Computed values

GGA-PBE run on Cu₃P (P6₃/mmc) finished: density of states N(E) averaged over approximately EF ± 0.2 eV = 0.076 states/eV per atom
GGA-PBE run on NbTa₂C₃ (P-3m1) finished: density of states N(E) averaged over approximately EF ± 0.2 eV = 0.321 states/eV per atom
GGA-PBE run on AlB₂N₂P (I-4m2) (remark: doubtful) finished: mean electronic dielectric constant ε∞ = 7.056, static refractive index n(0) averaged over directions = 2.656
GGA-PBE run on TiMoGe (P3m1) finished: cell volume per atom = 16.7 Å3/atom
LDA run on RbInTe2 (I4/mcm) finished: electron band mass = 0.27 m_e
GGA-PBEsol run on CoAgAl₃ (P3m1), with the lattice vectors of CoCuAl₃ finished: resistivity ρ at 300 K = 6.0 uOhm cm
r²SCAN run on LaIrSi₃ (I4mm), ε_biax = -1% in the (001) plane finished: computed E_gap = 0.00 eV; vs expt.: unstrained LaIrSi3 (I4mm): band gap 0 eV (a metal, no gap)
PET-OMAD-S (machine-learned potential) run on sinoite (Si₂N₂O), at a pressure of 12 GPa finished: cell volume per atom = 10.6 Å3/atom; vs expt.: Si2N2O (Cmc21) at ambient pressure: volume 11.76 Å³/atom (diffraction)